DFT results

At the r2SCAN level, YPd2In (Fm-3m) shows a heat of formation of -0.87 eV/atom.
According to r2SCAN+rVV10, InSbTe3 (R3m, rhombohedral) has a heat of formation of -0.26 eV/atom.
According to r2SCAN, CeNCl (P4/nmm) has a heat of formation of -2.15 eV/atom.
At the r2SCAN+rVV10 level, BiSnLi2 (P4/mmm, tetragonal) shows a heat of formation of -0.36 eV/atom.
At the r2SCAN level, Cu4PdLi (Cmmm, orthorhombic) shows a heat of formation of -0.13 eV/atom.
At the r2SCAN level, ordered Ba0.5Ca0.5S (R-3m, rhombohedral) shows a heat of formation of -2.39 eV/atom.
At the r2SCAN level, β-Nb2C shows a heat of formation of -0.57 eV/atom. When Nb2C (α, orthorhombic) is measured, the formation enthalpy is -186.3 kJ/mol.
At the r2SCAN+rVV10 level, GaNaTe2 (Fdd2, orthorhombic) shows a heat of formation of -0.69 eV/atom.
At the r2SCAN+rVV10 level, tetragonal YLiO2 shows a heat of formation of -3.19 eV/atom.
At the r2SCAN level, W2CuDyO8 (P-1, triclinic) shows a heat of formation of -2.47 eV/atom.
At the r2SCAN level, BaSr(TeO3)2 (P1) (no spin) shows a heat of formation of -2.05 eV/atom.
According to r2SCAN, RhSCl (F-43m) has a heat of formation of -0.75 eV/atom.
At the r2SCAN+D4 level, BiBr3 (Cmcm) shows a heat of formation of -0.79 eV/atom. Measurements on BiBr3 (P21/c) find a formation enthalpy of -276 kJ/mol, or -0.715 eV per atom (at 298 K).
According to r2SCAN, VCs2OCl5 (I4mm, tetragonal) has a heat of formation of -1.97 eV/atom.
At the r2SCAN level, CdNaP (Pnma, orthorhombic) shows a heat of formation of -0.46 eV/atom.
According to r2SCAN+rVV10, PdGeSe (Pmn21, orthorhombic) has a heat of formation of -0.41 eV/atom.
At the r2SCAN level, LiAlC (P63mc) shows a heat of formation of -0.06 eV/atom.
According to r2SCAN, UTc2Sn (Fm-3m) has a heat of formation of -0.13 eV/atom.
According to r2SCAN+D4, GaOF (Pmn21, orthorhombic) has a heat of formation of -2.45 eV/atom.
At the r2SCAN level, FeSbSe (P21/c, monoclinic) shows a heat of formation of -0.14 eV/atom.
According to r2SCAN+rVV10, Cu3Li2KAs2 (R-3m, rhombohedral) has a heat of formation of -0.40 eV/atom.
At the r2SCAN level, ordered VGa0.5Al2.5 (P4/mmm, tetragonal) shows a heat of formation of -0.32 eV/atom.
At the r2SCAN level, BaCu2As4 (I4/mmm) shows a heat of formation of -0.40 eV/atom.
At the r2SCAN level, Pt2Li2B (Pbam, orthorhombic) shows a heat of formation of -0.64 eV/atom.